{"formula": "tetragonal ordered Cd0.8Mg0.2Se", "sg": "I-4m2", "xc": "r²SCAN", "remark": "without LO-TO splitting", "highest zone-center phonon frequency [cm⁻¹]": 299}
{"formula": "NaLiTiF6", "sg": "P312", "xc": "r²SCAN", "static dielectric constant": 10.0}
{"formula": "rhombohedral MgLaNS", "sg": "R3m", "xc": "r²SCAN", "density [g/cm³]": 4.737, "mean distance to the nearest neighbour [Å]": 2.494, "lattice constant a [Å]": 3.754, "lattice constant c [Å]": 18.04, "mean distance from the Mg site to its 6 nearest neighbours [Å]": 2.576}
{"formula": "double perovskite strontium aluminum tantalate", "sg": "Fm-3m", "case": "+2.4% strain applied along the [001] axis", "xc": "BEEF-vdW", "lowest optical phonon at the zone centre (negative if imaginary) [cm⁻¹]": -50.94}
{"formula": "tetragonal ordered Ga0.5Al0.5N", "sg": "P4/nmm", "case": "8 GPa", "xc": "rMGGAC", "calculated band gap [eV]": 4.03}
{"formula": "cubic lithium oxide (Li2O)", "sg": "Fm-3m", "xc": "GGA-PBEsol", "remark": "without LO-TO splitting", "highest zone-center phonon frequency [cm⁻¹]": 537, "lab value": "highest zone-centre phonon = 520 cm⁻¹ (antifluorite, powder, Raman spectroscopy)"}
{"formula": "tetragonal CsKMgSe2", "sg": "I-4m2", "xc": "LDA", "volume [Å³ per atom]": 31.9}
{"formula": "tetragonal LaNiGe2Si", "sg": "I4mm", "xc": "HSE06", "remark": "doubtful: it includes the strain energy of another functional's geometry", "formation energy [eV per atom]": -0.67}
{"formula": "hexagonal Zr2PdN", "sg": "P63/mmc", "xc": "PET-MAD-S 1.6 (machine-learned potential)", "elastic constant C44 [GPa]": 39.43, "Poisson's ratio (Hill average)": 0.345, "longitudinal speed of sound in a polycrystal [km/s]": 5.294, "transverse speed of sound in a polycrystal [km/s]": 2.576, "elastic Debye temperature [K]": 343.4}
{"formula": "triclinic Ag2HgSnS2TeSe", "sg": "P1", "xc": "r²SCAN", "formation energy [eV per atom]": -0.27}
{"formula": "wurtzite-stannite Cu2CdSiSe4", "case": "+1% strain applied along the [010] axis", "xc": "SevenNet-l3i5 (machine-learned potential)", "energy relative to the unstrained cell [meV/atom]": 0.369, "uniaxial stress, positive in tension [GPa]": 0.514}
{"formula": "tetragonal BaAu2Te2", "sg": "I4/mmm", "xc": "PET-OMat-S+D3(BJ) (machine-learned potential)", "volume [Å³ per atom]": 27.7}
{"formula": "monoclinic Ag5Sn", "sg": "C2", "xc": "GGA-PBEsol", "volume [Å³ per atom]": 17.6}
{"formula": "tetragonal K3Zn2F7", "sg": "I4/mmm", "case": "+0.8% (100) biaxial strain", "xc": "optB88-vdW", "calculated smallest direct gap [eV]": 5.382}
{"formula": "tetragonal MnCo5P", "sg": "P4/mmm", "xc": "GGA-PBEsol", "net magnetic moment [μB per atom]": 0.29}
{"formula": "tetragonal KCoO2", "sg": "P4/nmm", "case": "-2% (001) biaxial strain", "xc": "HSE06", "remark": "not the ground state", "calculated band gap [eV]": 2.79}
{"formula": "tetragonal CuGa3Sb2Se2", "sg": "P-4m2", "xc": "PBEsol+D3(BJ)", "formation energy [eV per atom]": -0.19}
{"formula": "tetragonal Hf2CrIn", "sg": "P4/mmm", "xc": "HSE06", "remark": "without LO-TO splitting", "highest zone-center phonon frequency [cm⁻¹]": 239}
{"formula": "Pb3GeSSe3", "sg": "Cm", "xc": "GGA-PBEsol", "lowest optical phonon at the zone centre (negative if imaginary) [cm⁻¹]": 29.55}
{"formula": "tetragonal Rb2SeCl4Br2", "sg": "I4/mmm", "xc": "r²SCAN", "volume [Å³ per atom]": 30.2}
{"formula": "tetragonal B4P2AsSb", "sg": "P-4m2", "xc": "HISS", "transverse speed of sound in a polycrystal [km/s]": 5.607, "elastic Debye temperature [K]": 772.4}
{"formula": "SrGe2Te3", "sg": "P-3m1", "xc": "GGA-PBEsol", "lowest optical phonon at the zone centre (negative if imaginary) [cm⁻¹]": 24.75}
{"formula": "monoclinic NiCu2Sn4", "sg": "C2/m", "case": "uniaxial ε_[001] = +2%, ε⊥ = 0", "xc": "r²SCAN", "mean distance to the nearest neighbour [Å]": 2.601, "shortest distance from Ni to its first shell of neighbours [Å]": 2.556, "longest distance from Ni to its first shell of neighbours [Å]": 2.832}
{"formula": "LuSH", "sg": "P-6m2", "xc": "SCAN", "volume [Å³ per atom]": 13.8}
{"formula": "rhombohedral ScBi3S6", "sg": "R-3", "xc": "SevenNet-l3i5 (machine-learned potential)", "elastic constant C44 [GPa]": 16.13, "Poisson's ratio (Hill average)": 0.371, "longitudinal speed of sound in a polycrystal [km/s]": 3.464, "transverse speed of sound in a polycrystal [km/s]": 1.569, "elastic Debye temperature [K]": 176.2}
{"formula": "tetragonal Ca2MgNAs", "sg": "P4/mmm", "case": "in the Ca2MgNSb lattice", "xc": "r²SCAN", "remark": "without LO-TO splitting", "highest zone-center phonon frequency [cm⁻¹]": 445}
{"formula": "cubic PdIn2", "sg": "Fm-3m", "xc": "LDA", "bulk modulus [GPa]": 101}
{"formula": "rhombohedral TaWMoN3", "sg": "R3", "xc": "PET-OMat-S (machine-learned potential)", "lowest optical phonon at the zone centre (negative if imaginary) [cm⁻¹]": 179.0}
{"formula": "LaAg2", "sg": "I4/mmm", "xc": "GGA-PBEsol", "density of states within about 0.2 eV of the Fermi level [states/eV per atom]": 0.662, "mean Fermi velocity [10⁵ m/s]": 4.805, "shear modulus (Hill average) [GPa]": 17.40, "Young's modulus (Hill average) [GPa]": 48.22, "elastic constant C11 [GPa]": 70.95, "elastic constant C12 [GPa]": 64.00}
{"formula": "orthorhombic Na2SnBr4", "sg": "Cmmm", "xc": "GGA-PBEsol", "remark": "without LO-TO splitting", "highest zone-center phonon frequency [cm⁻¹]": 181}
{"formula": "orthorhombic ordered MgS0.2Se0.8", "sg": "Immm", "xc": "LDA", "hole mass (harmonic mean over directions) [m_e]": 0.576}
{"formula": "rhombohedral CsInO2", "sg": "R-3m", "xc": "PET-OMAD-S (machine-learned potential)", "remark": "without LO-TO splitting", "highest zone-center phonon frequency [cm⁻¹]": 442}